Computed values

| compound | space group | system | functional | calculated Eg [eV] | experiment |
|---|---|---|---|---|---|
| SiBr4 | I-43m | - | HSE06+D3 | 5.62 | - |
| SrZn2P2 | P-3m1 | under an applied pressure of 12 GPa | DFT-r2SCAN | 0.94 | SrZn2P2 (P-3m1): optical gap 1.7 eV (an indirect gap, at an unstated temperature, from a diffuse-reflectance Tauc plot, on a powder) |
| α-carbon tetrafluoride | C2/c | under an applied pressure of 1 GPa | DD-r2SCANH | 17.27 | - |
| GaAlAsSb | Pmm2 | - | DFT-HSE06 | 0.83 | - |